Calculations on a sheet of WMoS2Te2 with DFT-PBEsol yield a computed bandgap of 1.37 eV.

In the lab, MgZnO2 (alloy, P63mc) shows a band gap of 4.5 eV (film). With DFT-PBEsol, we obtain for MgZnO2 [P4/mmm, No. 123] (uniaxially strained by -1.5% along [100]) a computed direct band gap of 2.816 eV.

Calculations on Ca3LaPb8 [P-4m2, No. 115] with PBE+D3 (remark: doubtful: it includes the strain energy of another functional's geometry) yield a formation enthalpy of -0.30 eV/atom.

Calculations on BaCrF5 [P2_12_12_1, No. 19] with PBE+U yield a net magnetic moment μ of 0.43 μB/atom.

With DFT-PBEsol, we obtain for PbTa2O6 [Pnma] (+1.6% uniaxial strain along [001]) a strain energy per atom of 1.490 meV atom⁻¹ and a tension-positive uniaxial stress of 2.395 GPa.

With PET-OMat-S (machine-learned potential), we obtain for Ti3Ta2Cu5 [P3m1, No. 156] (remark: without LO-TO splitting) a highest phonon wavenumber at q = 0 (without LO–TO splitting) of 250 1/cm.

With DFT-PBEsol, we obtain for PbBiInTe4 [I-4m2] an average volume per atom of 34.0 Å^3/atom.

With MACE-MPA-0 (machine-learned potential), we obtain for CuCo3 [P4/mmm, No. 123] an elastic constant C44 of 124.7 GPa, a Poisson's ratio (Voigt–Reuss–Hill average) of 0.292, a longitudinal sound speed in the polycrystalline material of 5.731 km/s, a polycrystalline transverse sound velocity of 3.106 km/s and a ΘD (elastic) of 461.2 K.

With SevenNet-0 (machine-learned potential), we obtain for InAlO3 [R32, No. 155] (+2.25% uniaxial deformation along [0001], cell otherwise fixed) a strain energy per atom of 4.420 meV atom⁻¹ and a tension-positive uniaxial stress of 5.707 GPa.

Calculations on In2AlN3 [P-3m1] (at 8 GPa) with DFT-PBE (remark: doubtful) yield an ε∞ (isotropic average) of 8.105 and a directionally averaged long-wavelength refractive index of 2.847.

Calculations on CuGaSSe [Cc, No. 9] with PBE+D4 (remark: doubtful: the gap is so narrow that the bands may be inverted) yield a CBM effective mass of 0.06 m_e.

Calculations on Li2BiNbO6 [R-3, No. 148] with DFT-PBE yield an average volume per atom of 11.6 Å^3/atom.

Calculations on Tm2YFe13B2 [P6/mmm, No. 191] with DFT-PBE yield a unit cell dimension a of 5.006 Å and a lattice parameter c of 10.99 Å.

As measured, unstrained Cr3Si (Pm-3n) has a volume of 11.81 Å³/atom (diffraction). With DFT-PBE, we obtain for Cr3Si [Fm-3m, No. 225] (+2% equibiaxial strain in (110)) (remark: doubtful) an average volume per atom of 12.0 Å^3/atom.

With REBO (force field), we obtain for a sheet of MoS2 (-0.8% biaxial strain in its plane) (remark: without LO-TO splitting) a highest phonon wavenumber at q = 0 (without LO–TO splitting) of 504 1/cm.

Calculations on Ni2InAlO5 [P6_3/mmc, No. 194] with PBE+U yield a net magnetic moment μ of 0.00 μB/atom.